Within r2SCAN+rVV10, cubic SrTiO3 [Pm-3m] is found to have a calculated widest gap near the Fermi level of 2.221 eV and a calculated gap between filled and empty levels of 2.221 eV. When it is measured, the band gap is 3.3 eV (perovskite).